cubic Fe7Pd in Im-3m; SevenNet-0 (machine-learned potential); polycrystalline shear modulus in the Voigt-Reuss-Hill approximation: 58.34 GPa; aggregate Young's modulus Y (VRH): 158.4 GPa; C11: 208.9 GPa; C12: 172.9 GPa; C44: 121.2 GPa; Hill-averaged Poisson ratio: 0.357
orthorhombic zinc diphosphide in Pna21; PET-MAD-S 1.6 (machine-learned potential); polycrystalline shear modulus in the Voigt-Reuss-Hill approximation: 46.65 GPa; aggregate Young's modulus Y (VRH): 114.8 GPa; Hill-averaged Poisson ratio: 0.231; isotropic aggregate V_P: 6.102 km s⁻¹; polycrystalline transverse sound velocity: 3.610 km s⁻¹; Debye characteristic temperature from elastic data: 440.9 K; vs measured: ZnP2 (P41212): shear modulus = 39.3 GPa (single crystal, ultrasonic velocities); ZnP2 (α, P41212): Debye temperature = 465 K
monoclinic Rb2InAlS4 in P2/m; SevenNet-l3i5 (machine-learned potential); polycrystalline shear modulus in the Voigt-Reuss-Hill approximation: 23.95 GPa; aggregate Young's modulus Y (VRH): 61.76 GPa; Hill-averaged Poisson ratio: 0.289; isotropic aggregate V_P: 4.609 km s⁻¹; polycrystalline transverse sound velocity: 2.509 km s⁻¹; Debye characteristic temperature from elastic data: 288.6 K
trigonal TiCuB in P-3m1; MACE-MPA-0 (machine-learned potential); polycrystalline shear modulus in the Voigt-Reuss-Hill approximation: 67.82 GPa; aggregate Young's modulus Y (VRH): 175.6 GPa; C11: 265.5 GPa; C12: 75.17 GPa; C13: 95.73 GPa; C33: 218.4 GPa
trigonal CaInO6I in P312; PET-MAD-S 1.6 (machine-learned potential); polycrystalline shear modulus in the Voigt-Reuss-Hill approximation: 46.49 GPa; aggregate Young's modulus Y (VRH): 120.3 GPa; C11: 219.0 GPa; C12: 111.0 GPa; C13: 50.59 GPa; C33: 104.9 GPa
Cs2BaMg2S4 in C2/m; PET-OMAD-S (machine-learned potential); polycrystalline shear modulus in the Voigt-Reuss-Hill approximation: 12.37 GPa; aggregate Young's modulus Y (VRH): 30.95 GPa; Hill-averaged Poisson ratio: 0.252; isotropic aggregate V_P: 3.268 km s⁻¹; polycrystalline transverse sound velocity: 1.883 km s⁻¹; Debye characteristic temperature from elastic data: 198.8 K
Na3NbS2Se2 in Fmm2; PET-OMAD-S (machine-learned potential); polycrystalline shear modulus in the Voigt-Reuss-Hill approximation: 8.48 GPa; aggregate Young's modulus Y (VRH): 22.83 GPa; Hill-averaged Poisson ratio: 0.346; isotropic aggregate V_P: 3.280 km s⁻¹; polycrystalline transverse sound velocity: 1.592 km s⁻¹; Debye characteristic temperature from elastic data: 185.1 K
Cu3TaSe4 in P-43m; DFT (PBEsol); polycrystalline shear modulus in the Voigt-Reuss-Hill approximation: 14.78 GPa; aggregate Young's modulus Y (VRH): 41.65 GPa; C11: 94.52 GPa; C12: 67.63 GPa; C44: 15.74 GPa
trigonal BaSr3Al8 in P3m1; PET-OMat-S (machine-learned potential); polycrystalline shear modulus in the Voigt-Reuss-Hill approximation: 33.09 GPa; aggregate Young's modulus Y (VRH): 79.26 GPa; C11: 94.98 GPa; C12: 13.39 GPa; C13: 23.18 GPa; C33: 83.57 GPa
monoclinic Hf3S5Se in Cm; PET-MAD-S 1.6+D3(BJ) (machine-learned potential); polycrystalline shear modulus in the Voigt-Reuss-Hill approximation: 22.47 GPa; aggregate Young's modulus Y (VRH): 55.23 GPa; Hill-averaged Poisson ratio: 0.229
orthorhombic Sr2Mg5Ga3 in Amm2; PET-MAD-S 1.6 (machine-learned potential); polycrystalline shear modulus in the Voigt-Reuss-Hill approximation: 18.92 GPa; aggregate Young's modulus Y (VRH): 48.33 GPa; highest Γ-point phonon frequency of the simulation cell: 276.5 cm^-1; Hill-averaged Poisson ratio: 0.277; isotropic aggregate V_P: 4.306 km s⁻¹; polycrystalline transverse sound velocity: 2.392 km s⁻¹
Si3GeO8 in C2; DFT (r2SCAN); polycrystalline shear modulus in the Voigt-Reuss-Hill approximation: 35.47 GPa; aggregate Young's modulus Y (VRH): 60.55 GPa; highest Γ-point phonon frequency of the simulation cell: 1184 cm^-1; energy relative to the composition-weighted average of SiO2 and GeO2 in their P41212 forms: 6.441 meV atom⁻¹; Hill-averaged Poisson ratio: -0.146; isotropic aggregate V_P: 4.787 km s⁻¹
cubic ScAgZn2 in F-43m; MACE-MPA-0 (machine-learned potential); polycrystalline shear modulus in the Voigt-Reuss-Hill approximation: 22.18 GPa; aggregate Young's modulus Y (VRH): 60.75 GPa; C11: 89.34 GPa; C12: 71.65 GPa; C44: 40.31 GPa; Hill-averaged Poisson ratio: 0.369
tetragonal AgHfPd in P4/nmm; SevenNet-l3i5 (machine-learned potential); polycrystalline shear modulus in the Voigt-Reuss-Hill approximation: 31.36 GPa; aggregate Young's modulus Y (VRH): 86.21 GPa; C11: 131.7 GPa; C12: 109.8 GPa; C13: 100.6 GPa; C33: 147.3 GPa
tetragonal SrCu3O4 in P4/mmm; SevenNet-l3i5 (machine-learned potential); polycrystalline shear modulus in the Voigt-Reuss-Hill approximation: 36.88 GPa; aggregate Young's modulus Y (VRH): 96.36 GPa; C11: 274.8 GPa; C12: 123.3 GPa; C13: 23.22 GPa; C33: 68.88 GPa
rhombohedral K2Rb2SeTe in R3m; MACE-MPA-0 (machine-learned potential); polycrystalline shear modulus in the Voigt-Reuss-Hill approximation: 6.72 GPa; aggregate Young's modulus Y (VRH): 17.20 GPa; highest Γ-point phonon frequency of the simulation cell: 107.3 cm^-1; energy relative to the composition-weighted average of Rb4SeTe and K4SeTe in their R-3m forms: 6.427 meV atom⁻¹; Hill-averaged Poisson ratio: 0.279; isotropic aggregate V_P: 2.831 km s⁻¹
orthorhombic SrAg2SiS4 in I222; PET-MAD-S 1.6+D3(BJ) (machine-learned potential); polycrystalline shear modulus in the Voigt-Reuss-Hill approximation: 20.00 GPa; aggregate Young's modulus Y (VRH): 53.35 GPa; Hill-averaged Poisson ratio: 0.333; isotropic aggregate V_P: 4.234 km s⁻¹; polycrystalline transverse sound velocity: 2.116 km s⁻¹; Debye characteristic temperature from elastic data: 254.7 K
tetragonal LaMnGa in P4/nmm; DFT (r2SCAN) (remark: not the ground state; doubtful); polycrystalline shear modulus in the Voigt-Reuss-Hill approximation: 30.09 GPa; aggregate Young's modulus Y (VRH): 75.97 GPa; C11: 114.3 GPa; C12: 19.37 GPa; C13: 36.53 GPa; C33: 71.30 GPa
Ca3MnC4 in C2/m; MACE-MPA-0 (machine-learned potential); polycrystalline shear modulus in the Voigt-Reuss-Hill approximation: 29.85 GPa; aggregate Young's modulus Y (VRH): 76.78 GPa; Hill-averaged Poisson ratio: 0.286; isotropic aggregate V_P: 5.898 km s⁻¹; polycrystalline transverse sound velocity: 3.229 km s⁻¹; Debye characteristic temperature from elastic data: 423.8 K
monoclinic NbNi4Ga in C2/m; SevenNet-0 (machine-learned potential); polycrystalline shear modulus in the Voigt-Reuss-Hill approximation: 49.61 GPa; aggregate Young's modulus Y (VRH): 136.4 GPa; Hill-averaged Poisson ratio: 0.375; isotropic aggregate V_P: 5.293 km s⁻¹; polycrystalline transverse sound velocity: 2.370 km s⁻¹; Debye characteristic temperature from elastic data: 343.4 K
CsBe4P3 in P4/mmm; MACE-MPA-0 (machine-learned potential); polycrystalline shear modulus in the Voigt-Reuss-Hill approximation: 37.89 GPa; aggregate Young's modulus Y (VRH): 93.57 GPa; C11: 147.5 GPa; C12: 16.50 GPa; C13: 34.85 GPa; C33: 76.93 GPa
Hf3Zr in Cmmm; PET-OMat-S (machine-learned potential); polycrystalline shear modulus in the Voigt-Reuss-Hill approximation: 38.21 GPa; aggregate Young's modulus Y (VRH): 100.2 GPa; Hill-averaged Poisson ratio: 0.311; isotropic aggregate V_P: 3.479 km s⁻¹; polycrystalline transverse sound velocity: 1.822 km s⁻¹; Debye characteristic temperature from elastic data: 214.6 K
cubic ZrRuRhGa in F-43m; SevenNet-l3i5 (machine-learned potential); polycrystalline shear modulus in the Voigt-Reuss-Hill approximation: 35.22 GPa; aggregate Young's modulus Y (VRH): 99.83 GPa; C11: 228.2 GPa; C12: 187.2 GPa; C44: 50.55 GPa; Hill-averaged Poisson ratio: 0.417
trigonal InAl5P6 in P3m1; PET-OMat-S (machine-learned potential); polycrystalline shear modulus in the Voigt-Reuss-Hill approximation: 42.79 GPa; aggregate Young's modulus Y (VRH): 108.2 GPa; C11: 137.5 GPa; C12: 52.59 GPa; C13: 37.72 GPa; C33: 159.6 GPa
tetragonal TaRhRu2 in I-4m2; MACE-MPA-0 (machine-learned potential); polycrystalline shear modulus in the Voigt-Reuss-Hill approximation: 127.6 GPa; aggregate Young's modulus Y (VRH): 332.4 GPa; C11: 384.8 GPa; C12: 222.9 GPa; C13: 221.6 GPa; C33: 425.3 GPa
orthorhombic Cs2Y2MgCdSe6 in Amm2; PET-MAD-S 1.6 (machine-learned potential); polycrystalline shear modulus in the Voigt-Reuss-Hill approximation: 16.01 GPa; aggregate Young's modulus Y (VRH): 39.41 GPa; Hill-averaged Poisson ratio: 0.231; isotropic aggregate V_P: 3.163 km s⁻¹; polycrystalline transverse sound velocity: 1.871 km s⁻¹; Debye characteristic temperature from elastic data: 194.6 K
trigonal La3Mg2Ga in P-3m1; PET-MAD-S 1.6 (machine-learned potential); polycrystalline shear modulus in the Voigt-Reuss-Hill approximation: 11.02 GPa; aggregate Young's modulus Y (VRH): 30.09 GPa; C11: 66.24 GPa; C12: 29.17 GPa; C13: 18.77 GPa; C33: 70.12 GPa
orthorhombic SnGe3Si6 in Imm2; DFT (LDA); polycrystalline shear modulus in the Voigt-Reuss-Hill approximation: 55.14 GPa; aggregate Young's modulus Y (VRH): 135.4 GPa; Hill-averaged Poisson ratio: 0.228; empirically predicted hardness H_V: 8.327 GPa; isotropic aggregate V_P: 6.308 km s⁻¹; polycrystalline transverse sound velocity: 3.744 km s⁻¹
cubic MgIrCuGa in F-43m; MACE-MPA-0 (machine-learned potential); polycrystalline shear modulus in the Voigt-Reuss-Hill approximation: 27.43 GPa; aggregate Young's modulus Y (VRH): 76.85 GPa; C11: 136.9 GPa; C12: 125.5 GPa; C44: 66.66 GPa; Hill-averaged Poisson ratio: 0.401
monoclinic Cd4Al2PNO4 in Cm; DFT (PBEsol); polycrystalline shear modulus in the Voigt-Reuss-Hill approximation: 28.72 GPa; aggregate Young's modulus Y (VRH): 79.10 GPa; highest Γ-point phonon frequency of the simulation cell: 727.6 cm^-1; energy relative to the composition-weighted average of Cd2AlNO2 and Cd2AlPO2 in their Cmc21 forms: 31.05 meV atom⁻¹; Hill-averaged Poisson ratio: 0.377; isotropic aggregate V_P: 5.110 km s⁻¹
tetragonal YVIr2Al in I-4m2; MACE-MPA-0 (machine-learned potential); polycrystalline shear modulus in the Voigt-Reuss-Hill approximation: 39.04 GPa; aggregate Young's modulus Y (VRH): 106.9 GPa; C11: 173.1 GPa; C12: 106.2 GPa; C13: 121.3 GPa; C33: 193.8 GPa
Hg4Se3Te in R3m; DFT (PBEsol); polycrystalline shear modulus in the Voigt-Reuss-Hill approximation: 13.88 GPa; aggregate Young's modulus Y (VRH): 38.00 GPa; C11: 71.80 GPa; C12: 38.81 GPa; C13: 34.19 GPa; C33: 77.85 GPa